Bi₂Se₃Sn₃Te₃ (C2/m) was studied in PBEsol, where its cell volume per atom equals 30 Å³ per atom.
AgH₄NSe₄W (I4̄) was studied in rev-vdW-DF2, where its cell volume per atom equals 18 Å³ per atom.
As₂Mg₆Mn (P6̄2m) (uniaxially strained by +1.5% along [0001]) was studied in PBEsol, where its cell volume per atom equals 20 Å³ per atom.
Within SevenNet-l3i5 (machine-learned potential), K6Fe2O5 (Cm) (+0.8% uniaxial strain along [001]) is found to have a cell volume per atom of 21 Å³ per atom.
Within PET-OMat-S (machine-learned potential), Co6Al5Ga3 (Pm) (Pm order with 75% unlike pairs) is found to have a cell volume per atom of 13 Å³ per atom.
O₃Sc₂ (P6₃/mmc) was studied in LDA+U, where its cell volume per atom equals 12 Å³ per atom. When O3Sc2 (Ia-3) is measured, the volume is 11.92 Å³/atom (diffraction).
Mg₂Se₄Si (P3̄m1) was studied in PBEsol, where its cell volume per atom equals 23 Å³ per atom.
NiO₂ (I4₁/amd) was studied in rVV10, where its cell volume per atom equals 10 Å³ per atom.
Within r²SCAN, CrNb₄ (I4/m) is found to have a cell volume per atom of 17 Å³ per atom.
Within r²SCAN, Ge₇Si (P4̄m2) is found to have a cell volume per atom of 22 Å³ per atom.
Within TM, TeZn (P6₃/mmc) is found to have a cell volume per atom of 28 Å³ per atom. When TeZn (F-43m) is measured, the volume is 28.22 Å³/atom (diffraction).
BiSeBr (P21/m) was studied in r2SCAN+D4, where its cell volume per atom equals 32 Å³ per atom.
Within SevenNet-l3i5 (machine-learned potential), RbReF6 (R-3m) is found to have a cell volume per atom of 18 Å³ per atom.
BaYSe2H (P4/mmm) was studied in PBEsol, where its cell volume per atom equals 26 Å³ per atom.
As₂Cu₂Hf₂SiSn (P4̄m2) was studied in r²SCAN, where its cell volume per atom equals 17 Å³ per atom.
Within r²SCAN, CuS₄Zn₃ (P4̄3m) is found to have a cell volume per atom of 19 Å³ per atom.